Computed values

With GGA-PBE, we obtain for MnCr₄Si₃ [I4/mcm, tetragonal] a formation energy from the elements of -0.19 eV/atom.
With GW (G₀W₀@PBEsol), we obtain for B2 RbCl (under biaxial strain of -2.4% in the (110) plane) a theoretical min. direct gap of 7.818 eV. When unstrained RbCl (Fm-3m) is measured, the band gap is 8.3 eV.
With r2SCAN+D3(BJ), we obtain for ordered MoSe₀.₇₅S₁.₂₅ [Cm, monoclinic] (under biaxial strain of -2.4% in the (100) plane) (remark: doubtful) an average electron effective mass of 0.52 m_0.
Calculations on MoSeTe [P-6m2] (+2.4% biaxial strain in the (0001) plane, other dimensions held) with rev-vdW-DF2 yield a ⟨dNN⟩ of 2.657 angstrom, a distance from selenium to the closest atom in its first coordination shell of 2.587 angstrom and a distance from selenium to the furthest atom in its first coordination sphere of 2.587 angstrom.
Calculations on InN [F-43m, cubic] with LAK (remark: doubtful: the gap is so narrow that the bands may be crossed or inverted) yield a theoretical min. direct gap of 0.056 eV. As measured, it has a band gap of 0.61 eV (zincblende, direct).
With GGA-PBEsol, we obtain for GePbCSn [P3m1, trigonal] a theoretical bandgap of 0.00 eV.
With GGA-PBEsol, we obtain for a sheet of GeSc2SeTe3 a ⟨dNN⟩ of 2.765 angstrom, a thickness d from the bottommost to the topmost atom of 10.78 angstrom, an a-axis lattice constant of 3.980 angstrom and an average distance from the Sc site to its 6 nearest neighbors of 2.853 angstrom.
Calculations on ordered In₀.₇₅Al₀.₂₅P₀.₅As₀.₅ [Cm, monoclinic] (under biaxial strain of +4.5% in the (100) plane) with GGA-PBEsol yield an a-axis lattice constant of 13.43 angstrom, a unit cell dimension b of 4.333 angstrom, a unit-cell parameter c of 7.521 angstrom, a crystal density of 4.506 g cm⁻³, a ⟨dNN⟩ of 2.528 angstrom and a distance from indium to the closest atom in its first coordination shell of 2.565 angstrom.
With r²SCAN, we obtain for ZrSnBa₂O₆ [P4/mmm, tetragonal] a volume of 14.5 A^3/atom.
Calculations on ordered Sn₀.₅Ge₀.₅Si₂N₄ [Pm, monoclinic] with PET-MAD-S 1.6 (machine-learned potential) yield a bulk elastic modulus of 210 GPa.
Calculations on V₂In₂O₃S₃ [C2, monoclinic] (ferromagnetic (010) planes stacked antiferromagnetically) with GGA-PBE yield a volume of 17.0 A^3/atom.
With GGA-PBEsol, we obtain for ordered Mg₀.₂₅Zn₀.₇₅O [Cm, monoclinic] (uniaxial strain ε = +1% along [001]) an a-axis lattice constant of 11.80 angstrom, a unit cell dimension b of 3.242 angstrom, a unit-cell parameter c of 5.665 angstrom, a crystal density of 4.967 g cm⁻³, a ⟨dNN⟩ of 1.971 angstrom and a distance from magnesium to the closest atom in its first coordination shell of 1.961 angstrom.
Calculations on Fe₂Co [Cmmm, orthorhombic] with PW91 yield a density of electronic states g(E) within roughly 0.2 eV on either side of the Fermi level of 0.413 states/eV per atom, a spin polarization ratio near the Fermi energy of -8.04 % and a largest on-site spin moment of 2.671 μB.
Calculations on Al₂GaP₃ [P3m1, trigonal] with GW (G₀W₀@PBE) yield a theoretical min. direct gap of 2.768 eV.
Calculations on alpha-quartz SiO2 [P3221] with GLLB-SC yield an average electron effective mass of 0.54 m_0. As measured, SiO2 (amorphous) has an electron mass of 0.5 m_e (film, tunnelling effective mass, thermally grown thin oxide, Fowler-Nordheim tunnelling).
With r²SCAN, we obtain for Li4CrMn3O8 [P-1] a largest on-site spin moment of 3.700 μB.
Calculations on Cd₂AsPTe₆ [Cm, monoclinic] (uniaxial strain ε = -0.75% along [010]) with r2SCAN+D4 yield a theoretical min. direct gap of 0.432 eV.
Calculations on a two-dimensional (2D) nanosheet of ordered InTe₀.₅Se₀.₅ (uniaxially strained in-plane by -2%, normal to a shortest lattice vector) with SevenNet-l3i5 (machine-learned potential) yield a wavenumber of the lowest-lying optical phonon at the Brillouin zone centre (negative if imaginary) of 26.61 cm-1.
With r2SCAN+rVV10, we obtain for PtMg₂ [P6₂22, hexagonal] (remark: doubtful: it includes the strain energy of another functional's geometry) a formation energy from the elements of -0.70 eV/atom. Experiment gives PtMg2 (I4/mcm) a formation enthalpy of -195.6 kJ/mol (powder, 298 K, solution calorimetry in tin).
With GGA-PBEsol, we obtain for ordered Sn₀.₂₅Ge₀.₇₅O₂ [Cmmm, orthorhombic] a crystal density of 6.352 g cm⁻³, a ⟨dNN⟩ of 1.913 angstrom, an a-axis lattice constant of 6.347 angstrom, a unit cell dimension b of 6.429 angstrom, a unit-cell parameter c of 5.953 angstrom and an average distance from the Ge site to its 6 nearest neighbors of 1.914 angstrom.
Calculations on CdZn3S4 [P3m1] (+2% biaxial strain in the (0001) plane) with Stillinger-Weber (force field) yield an E_strained − E_unstrained of 7.567 meV per atom and a mean in-plane normal stress in the tension-positive convention of 2.936 GPa.
Calculations on a sheet of GeSb2Se2Te2 (+1% uniaxial strain in its plane, at right angles to a shortest lattice vector) with r²SCAN (remark: doubtful) yield a CBM depth below vacuum of 3.99 eV.
With r2SCAN+rVV10, we obtain for PbWSe4 [I41/a] an average electron effective mass of 3.19 m_0.
With GGA-PBEsol, we obtain for ordered CuCrP₀.₅As₀.₅ [P4mm, tetragonal] (under +1.8% shear between [110] and [001]) a density of electronic states g(E) within roughly 0.2 eV on either side of the Fermi level of 0.485 states/eV per atom, a spin polarization ratio near the Fermi energy of -0.86 %, a largest on-site spin moment of 2.354 μB, an E_strained − E_unstrained of 0.685 meV per atom and a σ_shear of 0.941 GPa.